Calculated properties

At the r2SCAN level, HfSnO4 (P21/m, #11) shows a volume per atom of 11.6 A^3/atom.
At the PET-OMat-S (machine-learned potential) level, hcp indium metal (P63/mmc, #194) shows a volume per atom of 27.8 A^3/atom. In the lab, In (I4/mmm) shows a volume of 26.14 Å³/atom (diffraction).
At the PBEsol level, Rh (Fm-3m) shows a volume per atom of 13.5 A^3/atom. In the lab, it shows a volume of 13.75 Å³/atom (diffraction).
According to PBEsol, Tl2VCS (P-6m2, #187) has a volume per atom of 19.4 A^3/atom.
At the LDA level, SnSb2Se2Te2 (R3m, #160) shows a volume per atom of 28.9 A^3/atom.
At the Stillinger-Weber (force field) level, ordered Cd0.4Hg0.2Zn0.4Se0.8S0.2 (Cm, #8) shows a volume per atom of 25.1 A^3/atom.
At the LDA level, Ta2WVO8 (P2/m, #10) shows a volume per atom of 10.8 A^3/atom.
According to PBE+D3, CsRbCaZnBr6 (F-43m, #216) has a volume per atom of 33.4 A^3/atom.
At the PBE+D3(BJ) level, ordered Hf0.25Zr0.5Ti0.25Te2 (P2/m, #10) shows a volume per atom of 27.4 A^3/atom.
According to MACE-MPA-0+D3(BJ) (machine-learned potential), beta-Y2Si2O7 (C2/m) has a volume per atom of 13.2 A^3/atom. In experiments on it, the volume is 12.92 Å³/atom (280 K, diffraction).
At the PBEsol level, K2Sb2HfS6 (P-3, #147) shows a volume per atom of 26.3 A^3/atom.
At the PBEsol level, HgMgSe2 (P3m1) shows a volume per atom of 27.6 A^3/atom.
At the PBE+D3 level, rhombohedral indium zinc sulfide (R3m, #160) shows a volume per atom of 23.2 A^3/atom. Experimentally, it has a volume of 22.65 Å³/atom (diffraction).
According to PBEsol, β-PtAl has a volume per atom of 14.3 A^3/atom.
According to GFN1-xTB (tight binding), Si4Ge3C (P-43m, #215) has a volume per atom of 19.5 A^3/atom.
At the MACE-MPA-0+D3(BJ) (machine-learned potential) level, rutile titanium(IV) oxide shows a volume per atom of 10.5 A^3/atom. When it is measured, the volume is 10.41 Å³/atom (diffraction).